{"compound": "HgCdSe2", "space_group": "P3m1", "method": "HSEsol", "calculated minimum direct energy gap [eV]": 0.395}
{"compound": "TaNb2WO8", "space_group": "Cmm2", "system": "(010) facet, thickness t = 7.0 Å", "method": "r2SCAN", "remark": "doubtful: it includes the strain energy of another functional's geometry", "surface energy γ [J m⁻²]": 1.2}
{"compound": "Na3Bi", "space_group": "Fm-3m", "method": "SevenNet-l3i5+D3(BJ) (machine-learned potential)", "atomic volume [Å3/atom]": 26}
{"compound": "La2YNbO7", "space_group": "Ama2", "method": "PBE0@PBE", "calculated band gap [eV]": 5.6}
{"compound": "MnP-type nickel germanide", "method": "PBEsol", "a [Å]": 5.317, "cell length b [Å]": 3.437, "cell parameter along the c axis [Å]": 5.731, "density [g/cm^3]": 8.329, "mean NN distance [Å]": 2.322, "separation of the closest pair of atoms [Å]": 2.322, "lab value": "a = 5.4, b = 3.45, c = 5.85 Å (powder, X-ray diffraction, on the paper's own axes)"}
{"compound": "Mg2SnS3", "space_group": "P-3m1", "system": "(10-10) facet, thickness t = 13.1 Å", "method": "r2SCAN+D3(BJ)", "electron affinity [eV]": 2.9}
{"compound": "HfSnO4", "space_group": "P2/c", "system": "(001) facet, thickness t = 10.6 Å", "method": "HSE06@PBE", "calculated minimum direct energy gap [eV]": 3.866}
{"compound": "Mg3Zn2O5", "space_group": "Immm", "method": "PBEsol", "calculated band gap [eV]": 2.2}
{"compound": "tetragonal platinum(II) sulfide", "system": "neutral Pt vacancy, biaxially strained by -1% in the (001) plane, cell of 32 atoms", "method": "PBE", "remark": "doubtful", "M_tot per cell [μB]": 0.401, "maximum local spin moment [μB]": 0.050}
{"compound": "Al2Ga4Se3S3", "system": "2D slab", "method": "PBE", "remark": "doubtful", "electron band mass [m0]": 0.26}
{"compound": "In2PAs", "space_group": "R3m", "system": "(0001) biaxial strain ε = +3% (a {111} plane of the underlying cubic structure)", "method": "PBE", "a [Å]": 4.412, "cell parameter along the c axis [Å]": 20.74}
{"compound": "SiGe", "space_group": "R-3m", "system": "(10-10) facet, H-capped slab of thickness 3.4 Å", "method": "PBE", "electron affinity [eV]": 3.0}